| compound | symmetry | case | observed | method | remark | calculated band gap [eV] |
|---|---|---|---|---|---|---|
| BaIn2P2 | P63/mmc | - | - | GW (G₀W₀@r2SCAN) | - | 0.73 |
| FeAs2O | Pmc21 | -3.6% uniaxial strain along [100] | - | SOGGA | doubtful: the gap is so narrow that the bands may be crossed or inverted | 0.08 |
| SbGa₂Al₃As₆ | P3m1 | - | - | HSE06 | - | 0.25 |
| TeSe3O12 | P2 | +4.5% shear strain between [001] and [010] | - | PBEsol | - | 1.02 |
| SnBr₄ | P4̄3m | - | - | rev-vdW-DF2 | - | 1.54 |
| InAl3As4 | Amm2 | - | - | PBEsol | - | 1.09 |
| BaSi | Cmcm | - | - | r²SCAN | - | 0.00 |
| YScGe₂ | Amm2 | - | - | r2SCAN+SOC | - | 0.00 |
| Ca2AuBi | Fm-3m | - | - | HSE06 | - | 0.00 |
| Y₄N₃ | I4/mmm | - | - | HSE06 | - | 0.00 |
| CsRbSiH₆ | F4̄3m | - | - | HSE06 | - | 3.29 |
| NaAg₂ScCl₆ | R3̄ | uniaxially strained by +2% along [11̄00] | - | HSE06 | doubtful: the cell may not be fully relaxed | 4.64 |
| CuSnO3 | Pmma | - | - | HSE06+D3(BJ) | doubtful | 1.58 |
| anti-rutile Ti₂N | - | - | - | BLYP | - | 0.00 |
| NiAs-type MgO | P6₃/mmc | - | MgO (rock salt, Fm-3m): band gap = 7.83 eV | r2SCAN+D3(BJ) | - | 3.95 |
| Cs₃Au₂Br | Immm | - | - | vdW-DF3-opt2 | - | 2.54 |
| InSnCu₄ | F4̄3m | same cell size and shape as InNbCu₄ | - | HSE06 | - | 0.00 |
| VSTe | P3m1 | - | - | HISS | - | 0.00 |
| InAlAsP | P222₁ | - | - | LC-ωPBE+SOC | - | 6.03 |
| LaYGaIn | F4̄3m | - | - | HSE12 | - | 0.00 |
| Sc2YGaN4 | C2/m | - | - | HSE06 | - | 1.63 |
| In₂BiSbS₆ | Pmn2₁ | (100) in-plane biaxial strain of +0.75% | - | r²SCAN | - | 1.80 |
| Al2AsSb | P3m1 | -3.6% biaxial strain in the (10-10) plane | - | LDA | - | 0.00 |
| wurtzite GaP | P6₃mc | (112̄0) in-plane biaxial strain of +0.5% | GaP (wurtzite, P63mc): band gap = 2.13 eV (nanostructure, 4 K) | HSE06 | - | 2.17 |
| NaAg3SiSe4 | P-43m | on the lattice of NaAg3TiSe4 | - | MS1 | - | 0.76 |
| BaAg₄Sb₂ | R3̄m | same cell size and shape as SrAg₄Sb₂ | - | OFR2 | - | 0.00 |
| RbLiS | P4/nmm | - | - | RS-DDH | - | 4.59 |
| CdGa₂Se₄ | P4̄2m | - | CdGa2Se4 (defect chalcopyrite, I-4): band gap = 2.43 eV (298 K) | LDA | - | 0.94 |
| MgTe | F-43m | -1% uniaxial strain along [001] | unstrained MgTe (zincblende, F-43m): band gap = 3.4 eV (direct, low temperature) | HSE12 | - | 3.50 |
| Rh2PtCu3 | Amm2 | - | - | PBEsol | - | 0.00 |
| MgP₄ | P2₁/c | - | - | r2SCAN+D4 | - | 0.72 |
| PdTl₂Cl₆ | Fm3̄m | - | - | LDA | - | 0.97 |